Simulation summary

As measured, BaGa2H2 (P-3m1) has a volume of 17.40 Å³/atom (diffraction). HSEsol predicts that BaGa2H2 (P-3m1) has a volume of 17 Å³/atom. PBEsol gives Mg2CdZn3Te6 (P3m1) (+2.4% biaxial strain in the (0001) plane) a volume of 32 Å³/atom. GFN1-xTB (tight binding) gives Ga2Al2BP5 (R3m) (+1.5% biaxial strain in the (10-10) plane) a volume of 20 Å³/atom. HSE06 predicts that K2Pt3Se4 (Fmmm) has a volume of 27 Å³/atom. PET-OMAD-S (machine-learned potential) gives In2BiSbS6 (Pmn21) a volume of 23 Å³/atom. WC gives Hf2GaZn3 (R-3m) a volume of 16 Å³/atom. HSE06 predicts that V6ZnSb (Pm-3) has a volume of 14 Å³/atom. PBEsol gives YScAl2N4 (P2/m) a volume of 11 Å³/atom. HSE12 gives Ti3GaC (Cmcm) a volume of 14 Å³/atom. PBEsol gives Sn2Be2SSe3 (P3m1) a volume of 23 Å³/atom. PET-OMAD-S (machine-learned potential) gives HfTe (P-6m2) a volume of 23 Å³/atom. r²SCAN+rVV10 predicts that Cs2KCoH6 (Fm-3m) has a volume of 16 Å³/atom. SCAN+rVV10 predicts that Ru4Al3Sn (Pmmm) has a volume of 14 Å³/atom. PBEsol predicts that Hg3Zn2Te5 (I-4m2) has a volume of 32 Å³/atom. r²SCAN gives Pb3Hg2Se5 (R3m) a volume of 35 Å³/atom. Measurements on TiIr3 (Pm-3m) find a volume of 14.36 Å³/atom (diffraction). PET-OMat-S (machine-learned potential) predicts that L12 TiIr3 has a volume of 15 Å³/atom. rVV10 predicts that ordered ZnSe0.75Te0.25 (Pmm2) has a volume of 24 Å³/atom. Experimentally, unstrained TiSe2 (P-3m1) has a volume of 21.80 Å³/atom (diffraction). r²SCAN+D3(BJ) predicts that TiSe2 (P63mc) (+0.8% biaxial strain in the (0001) plane) has a volume of 22 Å³/atom. PBEsol predicts that Hf4CuZn (P4/mmm) has a volume of 19 Å³/atom. HSE06 gives MoRuHg (I4mm) a volume of 17 Å³/atom. MS-B86bl gives Ir2Zn3 (R-3m) a volume of 14 Å³/atom. PET-OMat-S (machine-learned potential) gives Ga7N2P2As3 (R3m) a volume of 19 Å³/atom. When unstrained ZnS (15-layer polytype, R3m) is measured, the volume is 19.85 Å³/atom (diffraction). PET-MAD-S 1.6 (machine-learned potential) predicts that 15R-ZnS (+4.5% biaxial strain in the (0001) plane) has a volume of 21 Å³/atom. PBEsol predicts that SrPdF6 (Fm-3m) (+2% biaxial strain in the (001) plane) has a volume of 20 Å³/atom. PBEsol gives Ag2PbS3 (Cmc21) a volume of 25 Å³/atom. TPSS gives RuAu3 (Cmmm) a volume of 16 Å³/atom. Experiment gives NaO3 (Imm2) a volume of 13.33 Å³/atom (diffraction). HISS gives NaO3 (P21) (remark: doubtful: it relaxed to a cell whose proportions differ from the given one's by over 8%) a volume of 13 Å³/atom. PBEsol predicts that InAl2N3 (P-3m1) (at 1.5 GPa) has a volume of 10 Å³/atom. r²SCAN gives ordered Mg0.25Cd0.75S (P3m1) (-1.5% uniaxial strain along [0001]) a volume of 25 Å³/atom. HSEsol gives Hf2Si (I4/mcm) (+1.2% biaxial strain in the (001) plane) a volume of 19 Å³/atom. r²SCAN+rVV10 predicts that Hf2Mn (I4/mmm) has a volume of 18 Å³/atom. HSE12s gives BaMgAg2V2O8 (P-3) (+2.25% uniaxial strain along [1-100]) a volume of 14 Å³/atom.